Q: What does r2SCAN meta-GGA give for TaNb2Al (Cmmm)?
A: The shear modulus μ is 60 GPa and the Young's modulus is 161 GPa.

Q: What does r2SCAN+rVV10 give for hemimorphite (Zn₄Si₂O₇(OH)₂·H₂O)?
A: The ΔEf is -1.90 eV atom⁻¹.
When it is measured, the formation enthalpy is -3865 kJ/mol for Zn4Si2H4O10 (298.15 K, melt solution calorimetry).

Task: estimate the r2SCAN+rVV10 result for BiScS3 (R3c).
Answer: LTC in the direction of easiest heat flow at 300 K from the phonon Boltzmann equation at the r2SCAN level 2.98 W m⁻¹ K⁻¹

Task: estimate the optB86b-vdW result for BeSiP2 (I-42d).
Answer: ΔEf -0.41 eV atom⁻¹

Task: estimate the r2SCAN+rVV10 result for the (100) surface plane of Ba₂CaWO₆ (barium calcium tungstate) (#87).
Answer: surface energy γ 1.25 J m⁻²

Task: estimate the r2SCAN+rVV10 result for 1T-chromium diselenide.
Answer: calculated bandgap energy 0.00 eV
In the lab, CrSe2 (1H (trigonal prismatic) monolayer, P63/mmc) shows a band gap of 0.75 eV (monolayer, film, nanostructure, scanning tunneling spectroscopy).

Q: What does r2SCAN meta-GGA give for orthorhombic beryllium silicon nitride?
A: The theoretical density is 3.24 g/cm3, the formation energy with respect to competing phases is -145 meV atom⁻¹ and the cohesive energy (E_coh) is 5.90 eV atom⁻¹.
As measured, it has a density of 3.24 g/cm³ (298 K, X-ray).

Task: estimate the HSE06 hybrid DFT result for stannite-type InZn₂CuS₄ (temperature: 300).
Answer: lattice thermal cond. κ_latt ∥ c (T = 300 K, HSE06, Boltzmann eq.) 13.64 W m⁻¹ K⁻¹

Task: estimate the DFT (PBEsol) result for V₅B₆ (#65).
Answer: resistivity of a square wire of width 8 nm at 300 K 20.3 μΩ·cm

Task: estimate the r2SCAN+rVV10 result for Os2Al3 (I4/mmm).
Answer: bulk modulus 223 GPa

Q: What does phonons alone in r2SCAN, at 300 K give for Ni₅CaSi₂ (#139) (spin-orbit: if heavy)?
A: The resistivity due to electron-phonon scattering at 300 K is 11.83 μΩ·cm and the electron MFP at 300 K (r²SCAN, incl. SOC correction if any) is 14.7 nm.

Q: What does r2SCAN, Reuss's bound at 300 K give for Zr₄HfN₄ (#87)?
A: The BR (300 K, r2SCAN) is 215.8 GPa.

Q: What does r2SCAN meta-GGA give for the ScCuSrTe₃ (011) surface (#63)?
A: The ionization energy is 4.81 eV.

Q: What does HSE06 hybrid DFT give for W₃TeO₁₂ (#1)?
A: The calculated bandgap energy is 3.33 eV.

Task: estimate the r2SCAN meta-GGA result for TaGdSi (#129).
Answer: max. atomic moment 7.27 μ_B, Js 1.42 T, abs((N_↑ − N_↓)/(N_↑ + N_↓)) at EF 36 % and energy by which FM order is favored over the best competing order 19 meV per magnetic atom

Task: estimate the r2SCAN meta-GGA result for TlTa3O9 (P21/m).
Answer: shear modulus μ 61 GPa and Young's modulus 148 GPa

Q: What does r2SCAN+rVV10 give for InLa₅Te₄ (#87)?
A: The atomic volume is 34.2 Å³/atom.

Q: What does HSE06 hybrid DFT give for K2La2O(BO3)2 (P21/c)?
A: The calculated bandgap energy is 5.87 eV.

Q: What does r2SCAN+U give for MnCaNaO₄ (#62)?
A: The shear modulus μ is 33 GPa and the Young's modulus is 86 GPa.

Q: What does r2SCAN meta-GGA give for Mn₄CoCuS₈ (#216)?
A: The ΔEf is -0.81 eV atom⁻¹.

Q: What does r2SCAN+rVV10 give for Er₃Nd₂Te₆ (#12)?
A: The atomic volume is 31.7 Å³/atom.

Task: estimate the r2SCAN meta-GGA result for La3Cu3Bi4 (I-43d).
Answer: optical dielectric constant 25.43, min. optical phonon freq. (Γ point) 61 cm⁻¹, ω_max(Γ) with LO–TO splitting 157 cm⁻¹ and average polar-mode frequency ⟨ω⟩ 101 cm⁻¹

Q: What does HSE06 hybrid DFT give for Zr₅Mg₂O₁₂ (#2)?
A: The calculated minimum vertical gap between the valence and conduction bands is 5.73 eV and the calculated Eg (with SOC) is 5.71 eV.

Q: What does r2SCAN meta-GGA give for BaCoTeO6 (P312)?
A: The r2SCAN BTE mean free path Λ50 at 50% thermal conductivity accumulation at 300 K is 21.2 nm and the 4-phonon to total scattering rate ratio for heat-carrying modes (phonon BTE, r2SCAN, 300 K) is 5.5 %.

Task: estimate the r2SCAN+U result for Ni₅O₆ (#12) (remark: without scattering by spins).
Answer: κL along a at 300 K (BTE, r2SCAN+U) 12.08 W m⁻¹ K⁻¹, r2SCAN+U phonon thermal conductivity in the b direction at 300 K from the Boltzmann transport equation 12.00 W m⁻¹ K⁻¹, κL along c at 300 K (r2SCAN+U, phonon BTE) 11.94 W m⁻¹ K⁻¹, r2SCAN+U Boltzmann-transport lattice thermal conductivity κl along the highest-κ direction at 300 K 12.10 W m⁻¹ K⁻¹ and r2SCAN+U BTE mean phonon thermal conductivity at 300 K neglecting phonon-isotope scattering 12.17 W m⁻¹ K⁻¹

Q: What does strained cells' stresses (r2SCAN) give for Mg2SnGeN4 (Pc) (temperature: 300, bands: hse06, carriers: electrons, doping: 19)?
A: The longitudinal modulus used as AMSET input is 250 GPa.

Task: estimate the r2SCAN+U result for delafossite cuprous chromite.
Answer: thermal-conductivity-weighted median phonon mean free path Λ50 at 300 K (Boltzmann transport, r2SCAN with Hubbard U) 117.9 nm and Γ_4ph/Γ_total of heat-carrying phonons at 300 K (r2SCAN+U, BTE) 16.6 %

Q: What does r2SCAN+U give for Ti₂GdNaO₆ (#31)?
A: The thermal-conductivity-weighted median phonon mean free path Λ50 at 300 K (Boltzmann transport, r2SCAN with Hubbard U) is 22.2 nm and the Γ_4ph/Γ_total of heat-carrying phonons at 300 K (r2SCAN+U, BTE) is 6.8 %.

Q: What does r2SCAN+rVV10, with independent particles give for InNbS2 (P-6m2)?
A: The extinction coefficient κ of the film at a wavelength of 365 nm is 2.10 and the 365 nm refractive index (RI) of the film is 2.43.

Q: What does vdW-DF3-opt2 give for Sc3Te4 (R3m)?
A: The theoretical density is 5.44 g/cm3, the formation energy with respect to competing phases is 76 meV atom⁻¹ and the DOS(EF) is 0.36 per eV per atom.

Q: What does r2SCAN meta-GGA give for Gd3As2Te (P-3m1) (remark: the magnetic order is undecided)?
A: The max. atomic moment is 7.06 μ_B, the Js is 0.00 T, the abs((N_↑ − N_↓)/(N_↑ + N_↓)) at EF is 0.00 % and the energy by which FM order is favored over the best competing order is -14 meV per magnetic atom.

Q: What does HSE06 hybrid DFT give for Ti₈O₁₃ (#148)?
A: The atomic volume is 11.9 Å³/atom.